{"formula": "Na₂NbSe₃ (sodium niobium selenide)", "sg": "P-31m, #162", "case": "bands: r2scan, kelvin: 300", "xc": "r2SCAN+DMFT on the frontier bands at 300 K", "instantaneous local magnetic moment along one axis from DMFT on the frontier bands [μB]": 1.02}
{"formula": "Cu₂RhIrRe₂S₈", "sg": "I-42m, #121", "case": "element: H", "xc": "the filling of voids (r2SCAN)", "hydrogen atoms accommodated per host formula unit": 1}
{"formula": "RaAg2Au4", "sg": "Pmc21", "xc": "r2SCAN meta-GGA", "net magnetic moment μ [μB per atom]": 0.0}
{"formula": "TiNb4Te2Se6", "sg": "P63/mmc", "xc": "DFT (PBEsol)", "remark": "the magnetic order is undecided", "net magnetic moment μ [μB per atom]": 0.0}
{"formula": "CaAg₂VO₄ (calcium silver vanadium oxide)", "sg": "P-1, #2", "xc": "r2SCAN+U", "enthalpy of formation [eV atom⁻¹]": -1.9}
{"formula": "MoN9", "sg": "I4/m", "case": "(310) surface", "xc": "r2SCAN meta-GGA", "E_vac − EF [eV]": 4.1}
{"formula": "potassium metagallate", "sg": "I-42d, #122", "xc": "r2SCAN meta-GGA", "mean atomic volume [Å3/atom]": 15, "experiment": "KGaO2 (Pbca): volume 15.07 Å³/atom (diffraction)"}
{"formula": "BaCrRuH6", "sg": "Cc", "case": "transition: Néel", "xc": "HSE06 fit to orders, Monte Carlo", "T_N from exchange constants fitted to HSE06 energies of spin configurations [K]": 67}
{"formula": "Co2Zn3Sb4", "sg": "C2/m", "xc": "r2SCAN+rVV10", "maximum magnetic moment on an individual atom [μB]": 1.38, "magnetisation μ0M [T]": 0.00, "modulus of the electron spin polarization P(EF) [%]": 0.00, "energy of the lowest non-ferromagnetic order relative to the ferromagnetic state [meV per magnetic atom]": -16}
{"formula": "TiMo3Sn2", "sg": "P3m1", "xc": "r2SCAN meta-GGA", "mass density [g/cc]": 7.51, "E_hull (compound itself excluded from the hull) [meV per atom]": 60, "cohesive energy Ec [eV atom⁻¹]": 4.75, "total DOS at the Fermi energy [per eV per atom]": 0.43}
{"formula": "Y₂MoO₅ (yttrium molybdenum oxide)", "sg": "I4/m, #87", "xc": "r2SCAN meta-GGA", "net magnetic moment μ [μB per atom]": 0.0}
{"formula": "ordered BaGe₀.₅Si₀.₅P₂", "sg": "P4₁2₁2, #92", "xc": "r2SCAN meta-GGA", "net magnetic moment μ [μB per atom]": 0.0}
{"formula": "Ta-Au compound TaAu₂", "sg": "I4/mmm, #139", "xc": "r2SCAN meta-GGA", "shear modulus [GPa]": 27, "elastic modulus [GPa]": 78}
{"formula": "LuYMgSnO₆", "sg": "P2₁, #4", "xc": "r2SCAN meta-GGA", "shear modulus [GPa]": 81, "elastic modulus [GPa]": 208}
{"formula": "ZnTi2Te4", "sg": "Fd-3m", "xc": "r2SCAN meta-GGA", "calculated bandgap energy [eV]": 0.0}
{"formula": "spinel cobalt chromite", "case": "transition: Curie", "xc": "HSE06 fit to orders", "θCW (HSE06, fit to magnetic configurations) [K]": -288, "experiment": "Curie-Weiss temperature -650 K (spinel)"}
{"formula": "Al₂O(P₂O₇)", "sg": "Imm2, #44", "xc": "r2SCAN meta-GGA", "calculated bandgap energy [eV]": 5.7, "experiment": "Al2O(P2O7) (phase not stated): optical gap 8.1 eV"}
{"formula": "Hf-V-Pd-Sn compound Hf₃VPd₄Sn₄", "sg": "P-43m, #215", "case": "(221) surface plane", "xc": "r2SCAN meta-GGA", "surface energy γ [J m⁻²]": 1.7}
{"formula": "W2Be2C3", "sg": "P63/mmc", "xc": "r2SCAN meta-GGA", "mean atomic volume [Å3/atom]": 9}
{"formula": "LiMg₂V₃Fe₂Ir₄", "sg": "P-3m1, #164", "xc": "r2SCAN meta-GGA", "net magnetic moment μ [μB per atom]": 0.0}
{"formula": "CoCu₂GeAs₃", "sg": "Pc, #7", "xc": "r2SCAN+rVV10", "mean atomic volume [Å3/atom]": 15}
{"formula": "Zn₂GeN₂", "sg": "C2/m, #12", "xc": "r2SCAN meta-GGA", "enthalpy of formation [eV atom⁻¹]": -0.2}
{"formula": "AlZrMoS5", "sg": "Cm", "xc": "r2SCAN+rVV10", "enthalpy of formation [eV atom⁻¹]": -1.3}
{"formula": "Mg-In compound MgIn₃", "sg": "Cmce, #64", "xc": "r2SCAN meta-GGA", "net magnetic moment μ [μB per atom]": 0.0}